tetragonal Zr2GeSiO8 in I-4, uniaxially strained by +0.8% along [100] by DFT-PBE -> volume per atom 10.5 Å3/atom
monoclinic NiCu2PtSi4 in Pm by PET-OMat-S (machine-learned potential) -> volume per atom 13.8 Å3/atom
tetragonal Al2SbP in P-4m2, Pm chemical order, 67% hetero-pairs by DFT-PBEsol -> volume per atom 24.6 Å3/atom
wurtzite zinc sulphide, uniaxially strained by -2% along [11-20] by DFT (LDA) -> volume per atom 18.9 Å3/atom [experiment: unstrained ZnS (P63mc): volume = 19.81 Å³/atom (diffraction)]
21R-silicon carbide, (0001) biaxial strain, ε = -1% by PET-MAD-S 1.6 (machine-learned potential) -> volume per atom 10.2 Å3/atom [experiment: unstrained SiC (P3m1): volume = 10.35 Å³/atom (diffraction)]
monoclinic BTO in Pm by MACE-MPA-0 (machine-learned potential) -> volume per atom 13.5 Å3/atom [experiment: BaTiO3 (R3m): volume = 12.85 Å³/atom (diffraction)]
tetragonal RhTi in P4/nmm by DFT (LDA) -> volume per atom 14.3 Å3/atom [experiment: RhTi (P4/mmm): volume = 14.95 Å³/atom (diffraction)]
moncheite (platinum ditelluride) by rev-vdW-DF2 -> volume per atom 25.0 Å3/atom [experiment: volume = 24.43 Å³/atom (diffraction)]
trigonal ZnCdO2 in P3m1 by PET-OMat-S+D3(BJ) (machine-learned potential) -> volume per atom 14.3 Å3/atom
tetragonal Pd3PtSi4 in P4mm by DFT-PBEsol -> volume per atom 14.2 Å3/atom
tetragonal silver indium selenide in P4/mmm by PET-OMat-S (machine-learned potential) -> volume per atom 23.0 Å3/atom [experiment: AgInSe2 (I-42d): volume = 27.00 Å³/atom (diffraction)]
monoclinic ZnMgO2 in Cm, uniaxially strained by +1.2% along [010] by SevenNet-0 (machine-learned potential) -> volume per atom 12.4 Å3/atom
tetragonal AlTiC2 in P4/mmm by PET-OMAD-S (machine-learned potential) -> volume per atom 9.8 Å3/atom
pyrite-type magnesium peroxide by PET-MAD-S 1.6 (machine-learned potential) -> volume per atom 9.4 Å3/atom
Mg3CTe in Pm-3m, +0.8% biaxial strain in the (001) plane by DFT-PBE -> volume per atom 18.4 Å3/atom
orthorhombic TiSi2O6 in C222, (001) biaxial strain, ε = -2% by PET-OMAD-S (machine-learned potential) -> volume per atom 15.5 Å3/atom
Pd3Ni3GeSi2 in P-6, -1% biaxial strain in the (0001) plane by DFT-PBEsol -> volume per atom 12.6 Å3/atom
La2CoHfO6 in P4/mmm by DFT-PBEsol -> volume per atom 12.4 Å3/atom
tetragonal Ti2ZrPb3O9 in P4mm by DFT-PBE (remark: doubtful: it relaxed to a cell whose proportions differ from the given one's by over 8%) -> volume per atom 14.4 Å3/atom
B20 RuGe in P213, -1.5% biaxial strain in the (001) plane by DFT-PBEsol -> volume per atom 13.9 Å3/atom
monoclinic Zn3Cd2MgO6 in Cm, (100) biaxial strain, ε = +3.6% by DFT-PBEsol -> volume per atom 13.5 Å3/atom
V3Co4NiSi4 in Pm, -2.4% biaxial strain in the (001) plane by PET-OMat-S (machine-learned potential) -> volume per atom 11.6 Å3/atom
TiO2 in Pnma, -1% biaxial strain in the (010) plane by GFN1-xTB (tight binding) (remark: doubtful: it relaxed to a cell whose proportions differ from the given one's by over 8%) -> volume per atom 14.5 Å3/atom [experiment: unstrained TiO2 (P42/mnm): volume = 10.39 Å³/atom (300 K, diffraction)]
D023 ZrAl3 in I4/mmm, at 10 GPa by EAM (force field) -> volume per atom 16.7 Å3/atom [experiment: ZrAl3 (I4/mmm) at ambient pressure: volume = 17.28 Å³/atom (diffraction)]